Computed values

At the DFT-PBE level, SnW2O8 (space group Cmmm, no. 65) shows a volume of 12 Å³/atom. At the GFN1-xTB (tight binding) level, 4H hexagonal metallic silver shows a volume of 19 Å³/atom. Experimentally, it has a volume of 18.04 Å³/atom (diffraction). According to DFT (LDA), K2Li2AsBr (space group R3m, no. 160) has a volume of 30 Å³/atom. According to PBE+U, Li2CdV2O7 (space group I4/mmm, no. 139) has a volume of 10 Å³/atom. At the CHGNet 0.3.0 (machine-learned potential) level, diaboleite (H4Pb2CuO4Cl2) (biaxial ε_∥ = +1%, (001) plane) shows a volume of 15 Å³/atom. As measured, unstrained H4Pb2CuO4Cl2 (P4mm) has a volume of 14.63 Å³/atom (diffraction). At the MACE-MPA-0+D3(BJ) (machine-learned potential) level, trigonal tellurium (-1% uniaxial strain parallel to [1-100]) (remark: doubtful: it relaxed to a cell whose proportions differ from the given one's by over 8%) shows a volume of 31 Å³/atom. When unstrained Te (P3121) is measured, the volume is 33.99 Å³/atom (diffraction). According to MS2, fcc nickel (FM state) has a volume of 10 Å³/atom. Measurements on Ni (Fm-3m) find a volume of 10.94 Å³/atom (diffraction). According to DFT-PBE, MoRu3 (space group P63/mmc) has a volume of 14 Å³/atom. According to MACE-MPA-0 (machine-learned potential), MnTe (manganese monotelluride) (space group P6_3/mmc, no. 194) has a volume of 24 Å³/atom. In experiments on it, the volume is 25.08 Å³/atom (diffraction). At the DFT-PBEsol level, B2 cobalt monoaluminide (space group Pm-3m, no. 221) (under 3 GPa pressure) shows a volume of 11 Å³/atom. According to PET-OMat-S (machine-learned potential), GeSiO4 (space group F-43m) (at 1.5 GPa) has a volume of 19 Å³/atom. At the DFT-PBEsol level, Li2MgCd (space group Fm-3m, no. 225) shows a volume of 18 Å³/atom.